DFT results

rhombohedral BiAsSe$_2$Te in No. 160 | GLLB-SC | calculated band gap E$_g$ 0.8 eV
In$_3$GaSe$_3$S, freestanding sheet | PET-OMAD-S (machine-learned potential) (remark: without LO-TO splitting) | highest-frequency Γ mode without LO–TO splitting 294 cm⁻¹
trigonal GaAl$_2$PAs$_2$ in No. 156, (0001)-plane biaxial strain: +1% | PBEsol+D3 | calculated band gap E$_g$ 1.2 eV
ZnHgSeTe in P3m1 | PET-MAD-S 1.6 (machine-learned potential) | Voigt–Reuss–Hill shear modulus 19.47 GPa | Young's modulus (Voigt–Reuss–Hill average) 51.34 GPa | c$_{11}$ 72.32 GPa | c$_{12}$ 35.73 GPa | c$_{13}$ 28.44 GPa | c$_{33}$ 95.37 GPa
tetragonal BaCdBiF in No. 129 | PBE (remark: doubtful: the cell is unstable against strain in DFT) | c$_{11}$ 75.91 GPa | c$_{12}$ 17.37 GPa | c$_{13}$ 24.72 GPa | c$_{33}$ 38.70 GPa | c$_{44}$ -8.49 GPa
hexagonal Fe$_2$PBi in No. 187, under an applied pressure of 5 GPa | PBE (remark: doubtful) | net spin moment 0.5 Bohr magnetons per atom
trigonal LiGaS$_2$ (lithium thiogallate) in No. 156 | SevenNet-l3i5 (machine-learned potential) | volume 22 Å^3/atom [experimental value: LiGaS2 (Pna21): volume = 20.01 Å³/atom (diffraction)]
cubic perovskite lanthanum aluminate | PBE | volume 11 Å^3/atom [experimental value: volume = 11.08 Å³/atom (diffraction)]
Cs2LiLaCl6 in P4/mmm, -2% biaxial strain in the (001) plane | r²SCAN0 | calculated band gap E$_g$ 5.9 eV
orthorhombic ordered HfS$_{1.5}$Se$_{0.5}$ in No. 44 | LAK (remark: doubtful: it includes the strain energy of another functional's geometry) | formation energy per atom -1.5 eV/atom
FeVO4 in Cmcm, +1.5% shear strain between [001] and [010] | r2SCAN (remark: not the ground state) | largest atomic spin magnetic moment 4.128 μB | strain-induced change in total energy 0.572 meV per atom | shear stress 1.039 GPa [experimental value: unstrained FeVO4 (P-1): ordered moment = 4.51 μB (for Fe, the largest of three sites, along the ellipse's major axis, at 2 K, by neutron diffraction)]
rhombohedral RbYS$_2$ in No. 166 | PET-MAD-S 1.6 (machine-learned potential) | Voigt–Reuss–Hill shear modulus 27.76 GPa | Young's modulus (Voigt–Reuss–Hill average) 68.51 GPa | c$_{11}$ 91.55 GPa | c$_{12}$ 23.49 GPa | c$_{13}$ 24.41 GPa | c$_{33}$ 63.61 GPa
1T-platinum diselenide in No. 164, (0001)-plane biaxial strain: +0.75% | PBE+D3(BJ) | lattice parameter along the a axis 3.800 angstrom | lattice parameter c 4.769 angstrom | mass density 9.830 g/cm3 | mean nearest-neighbour distance 2.532 angstrom | minimum first-shell distance around Pt 2.532 angstrom | largest Pt–ligand distance in the first coordination shell 2.532 angstrom [experimental value: unstrained PtSe2 (P-3m1): density = 9.53 g/cm³; unstrained PtSe2 (trigonal, C6, P-3m1): a = 3.724, c = 5.062 Å]
monoclinic PdTeSe in No. 14, uniaxially strained by +0.8% along [001] | PBEsol (remark: doubtful: this method may have relaxed the cell to another structure than the given one) | volume 22 Å^3/atom
tetragonal Y$_2$InPb$_5$ in No. 139 | MACE-MPA-0 (machine-learned potential) | bulk modulus K 49 GPa
orthorhombic SrMgOTe in No. 63 | SevenNet-l3i5 (machine-learned potential) | volume 24 Å^3/atom
tetragonal NiBr$_2$ (nickel bromide) in No. 136 | rev-vdW-DF2 (remark: doubtful: a missing or small moment may come from starting with too little spin, or none) | lattice parameter along the a axis 6.001 angstrom | lattice parameter c 3.636 angstrom | mass density 5.543 g/cm3 | mean nearest-neighbour distance 2.430 angstrom | shortest Ni–X distance (X any atom) 2.430 angstrom [experimental value: NiBr2 (hexagonal): density = 5.098 g/cm³]
rhombohedral IrCo$_3$Si$_4$ in No. 146, uniaxially strained by -1% along [0001] | PBE | volume 12 Å^3/atom
orthorhombic SnGe$_5$ in No. 44, (100)-plane biaxial strain: +0.8% | rev-vdW-DF2 | volume 26 Å^3/atom
tetragonal Mo$_9$PtNiCu in No. 99 | PBEsol | lattice parameter along the a axis 3.872 angstrom | lattice parameter c 11.59 angstrom | mass density 11.29 g/cm3 | mean nearest-neighbour distance 2.709 angstrom
cubic Al$_3$Pt in No. 221 | PBEsol | volume 15 Å^3/atom
cubic Nb$_3$AlN$_4$ in No. 221 | MACE-MPA-0 (machine-learned potential) | bulk modulus K 315 GPa
NiSi2 in Fm-3m, at 3 GPa | PBEsol | lattice parameter along the a axis 5.359 angstrom | mass density 4.958 g/cm3 | mean nearest-neighbour distance 2.320 angstrom | minimum first-shell distance around Ni 2.320 angstrom | largest Ni–ligand distance in the first coordination shell 2.320 angstrom | ΔV/V -1.770 % [experimental value: NiSi2 (Fm-3m) at ambient pressure: density = 4.8 g/cm³ (300 K); NiSi2 (cubic, Fm-3m) at ambient pressure: a = 5.406 Å]
monoclinic MgSe$_2$O$_5$ (magnesium diselenite) in No. 15, uniaxially strained by +1.2% along [001] | PBEsol | volume 13 Å^3/atom
tetragonal Li$_5$AgO$_2$S in No. 123 | optB88-vdW (remark: doubtful) | directionally averaged hole effective mass (harmonic mean) 1.211 mₑ
cubic CsO$_4$Cl, uniaxially strained by -0.5% along [110] | PBE+D3(BJ) | calculated band gap E$_g$ 5.4 eV
NbSI$_2$, freestanding sheet | HSE06 | conduction band minimum below the vacuum level 4.6 eV
monoclinic PdAs$_6$H$_{12}$O$_4$ in No. 12 | HSEsol | calculated band gap E$_g$ 1.8 eV
cubic Cu$_2$NiSn in No. 216 | PBEsol | mean density of states in a window of roughly ±0.2 eV centred on E$_F$ 0.393 states/eV per atom | mean magnitude of the group velocity on the Fermi surface 8.338 10⁵ m/s
monoclinic tungsten trioxide in No. 14, (001)-plane biaxial strain: -1.6% | PBEsol (remark: doubtful) | directionally averaged hole effective mass (harmonic mean) 1.768 mₑ
tetragonal CuAl$_3$ in No. 123 | PET-OMAD-S (machine-learned potential) | volume 15 Å^3/atom
monoclinic GeCO$_4$ in No. 4 | HSE06@PBE | calculated direct gap E$_g$,dir 5.884 eV